DFT results

1. rubidium dichromate (Rb2Cr2O7) in C2/c: r²SCAN mean atomic volume 17.8 Å3/atom; vs measured: volume 17.69 Å³/atom (diffraction)
2. Pt2B in P6_3/mmc: r²SCAN mean atomic volume 12.8 Å3/atom
3. Na2NiO2 in Cmc2_1: HSE06+D3 mean atomic volume 11.1 Å3/atom; vs measured: volume 11.84 Å³/atom (diffraction)
4. Hf4ZrC4 in C2/m: r²SCAN mean atomic volume 14.1 Å3/atom
5. DyHfB4 in P6/mmm: r²SCAN mean atomic volume 10.9 Å3/atom
6. Ba2CuSi2O7 in P-421m: r²SCAN+U mean atomic volume 15.3 Å3/atom; vs measured: volume 15.19 Å³/atom (diffraction)
7. TiV2O6 in Cm: r²SCAN+U mean atomic volume 10.9 Å3/atom
8. Ce3S4 in I-43d: r²SCAN mean atomic volume 23.4 Å3/atom
9. strontium scandate (SrSc2O4) in Cmcm: r²SCAN mean atomic volume 12.6 Å3/atom
10. Y2PdSb2 in P63mc: r²SCAN mean atomic volume 25.6 Å3/atom
11. ScHfSi2 in Amm2: r²SCAN mean atomic volume 17.4 Å3/atom
12. Zr5CdIn3 in P63/mcm: r²SCAN mean atomic volume 22.2 Å3/atom
13. AgCdAlTe3 in Cm: HSE06 mean atomic volume 32.4 Å3/atom
14. MnBe2 in P6_3/mmc: r²SCAN mean atomic volume 9.3 Å3/atom
15. CaAuGa in Pnma: r²SCAN mean atomic volume 21.2 Å3/atom; vs measured: volume 21.31 Å³/atom (diffraction)
16. PdSnAs in P2_1/c: r²SCAN+rVV10 mean atomic volume 20.2 Å3/atom
17. dihafnium silicide (Hf2Si) in I4/mcm: optB86b-vdW mean atomic volume 18.4 Å3/atom
18. Pr4Ge2I3 in P-3m1: rev-vdW-DF2 mean atomic volume 33.6 Å3/atom
19. AgAuZn2 in Fm-3m: r²SCAN mean atomic volume 15.5 Å3/atom; vs measured: volume 15.60 Å³/atom (diffraction)
20. In4AsP3 in Amm2: r²SCAN+rVV10 mean atomic volume 26.1 Å3/atom
21. InGa2P3 in Imm2: r²SCAN+rVV10 mean atomic volume 21.8 Å3/atom
22. Mg2Ni2Ga in C2/c: r²SCAN mean atomic volume 15.0 Å3/atom
23. IrAg7 in Fm-3m: r²SCAN mean atomic volume 16.7 Å3/atom
24. CuZnW2O8 in P1: r²SCAN mean atomic volume 11.0 Å3/atom